Calculated properties

Q: What does r²SCAN+rVV10 give for rhombohedral germylrubidium (R3m)?
A: The magnetization M is 0.00 μB/atom.

Q: What does HSE06+D3 give for ZnGa2SiSb4 (I-42m)?
A: The theoretical Eg (direct) is 1.29 eV, the theoretical density is 5.54 g cm⁻³ and the E_compound − E_competing phases is 32 meV per atom.

Q: What does r2SCAN give for KMn2FeS4 (P2/c)?
A: The atomic volume is 25.9 A^3/atom.

Task: estimate the r²SCAN+U result for monoclinic nickel tantalate (P2_1/c) (remark: the magnetic order is undecided).
Answer: maximum atomic magnetic moment μ_max 1.70 Bohr magnetons, saturation magnetic polarisation Js 0.23 T and energy advantage of parallel spin alignment over the best alternative arrangement 0.0 meV per magnetic atom
Measurements on NiTa2O6 (P42/mnm) find an ordered moment of 1.93 μB (for Ni, at 2 K, by neutron diffraction, on a powder).

Q: What does HSE06+D3 give for hexagonal AsHg3ISe4 (P6_3mc)?
A: The atomic volume is 27.5 A^3/atom.

Task: estimate the PBE result for K2Mn2FeS4 (Ccce).
Answer: heat of formation -0.86 eV atom⁻¹

Task: estimate the r2SCAN result for rhombohedral SSr2Te (R-3m).
Answer: magnetization M 0.00 μB/atom

Q: What does PBE give for cubic BeCo2Zr (Fm-3m)?
A: The magnetization M is 0.00 μB/atom.

Q: What does r2SCAN give for YMgAu (P-62m)?
A: The atomic volume is 22.6 A^3/atom.

Task: estimate the r²SCAN+rVV10 result for rhombohedral O3Rb2Sn2 (R-3m).
Answer: theoretical density 4.78 g cm⁻³, E_compound − E_competing phases -53 meV per atom and cohesive energy per atom 4.07 eV atom⁻¹

Q: What does r2SCAN give for spinel CdIn2O4 (Fd-3m) (no spin)?
A: The heat of formation is -1.70 eV atom⁻¹.

Task: estimate the r²SCAN+U+rVV10 result for monoclinic Cl13Cs3W2Zn2 (Cm).
Answer: maximum atomic magnetic moment μ_max 1.76 Bohr magnetons, saturation magnetic polarisation Js 0.00 T and energy advantage of parallel spin alignment over the best alternative arrangement -98.7 meV per magnetic atom

Task: estimate the r2SCAN result for rhombohedral Ga8La2Pd9 (R-3m).
Answer: theoretical energy gap 0.00 eV

Task: estimate the PBE+D3 result for monoclinic AgO5Se2 (C2/c) (remark: the magnetic order is undecided).
Answer: magnetization M 0.00 μB/atom

Q: What does PBE give for monoclinic HgPSe3 (C2/c)?
A: The theoretical energy gap is 1.25 eV.

Task: estimate the r²SCAN+rVV10 result for trigonal CrO4Se2Y3 (P-3m1) (remark: the magnetic order is undecided).
Answer: magnetization M 0.30 μB/atom

Q: What does r²SCAN+rVV10 give for monoclinic B8Cl3Dy3S11 (P2_1/m)?
A: The theoretical density is 3.38 g cm⁻³ and the E_compound − E_competing phases is 28 meV per atom.

Task: estimate the r²SCAN+U result for tetragonal barium ferromolybdate (I4/mmm).
Answer: theoretical density 6.42 g cm⁻³

Task: estimate the r2SCAN result for CsLiAu2 (Pmmn).
Answer: theoretical energy gap 0.84 eV

Task: estimate the r2SCAN result for cubic CoIrTi2 (Fm-3m) (no spin).
Answer: theoretical density 10.31 g cm⁻³, cohesive energy per atom 5.89 eV atom⁻¹ and DOS at EF 1.32 per eV per atom

Q: What does r2SCAN give for hexagonal BeGaSc (P6_3/mmc)?
A: The G-modulus is 83.4 GPa and the Young's modulus is 194 GPa.

Task: estimate the HSE06 result for cubic AcBa2BiO6 (Fm-3m).
Answer: theoretical energy gap 3.75 eV

Q: What does r²SCAN+rVV10 give for rhombohedral H3IO (R3m)?
A: The atomic volume is 16.0 A^3/atom.

Q: What does r2SCAN give for rhombohedral C2EuMgO6 (R-3) (remark: the magnetic order is undecided)?
A: The magnetization M is 0.70 μB/atom.

Q: What does r2SCAN give for rhombohedral NaO6Pt2Rh (R3)?
A: The magnetization M is 0.00 μB/atom.

Q: What does r2SCAN give for cubic GaPtZr (F-43m)?
A: The heat of formation is -0.94 eV atom⁻¹.

Q: What does LDA give for Al3Fe2O12Y3 garnet (compare: mixture)?
A: The theoretical Kohn–Sham gap in the local-density approximation (LDA) is 0.73 eV.

Task: estimate the r²SCAN+U result for monoclinic O5SbV (Cc) (element: H).
Answer: gravimetric capacity when filled with H 106 mAh/g and maximum strain on full H insertion 2.3 %

Q: What does r2SCAN give for triclinic Cl6F8O4 (P-1)?
A: The magnetization M is 0.00 μB/atom.

Task: estimate the r2SCAN result for tetragonal KPPt2 (P4/nmm).
Answer: bulk modulus 53 GPa

Q: What does r2SCAN give for cubic AuDy2Rh (Fm-3m)?
A: The heat of formation is -0.91 eV atom⁻¹.

Q: What does r2SCAN give for NaFeS2 (Pbca)?
A: The magnetization M is 0.00 μB/atom.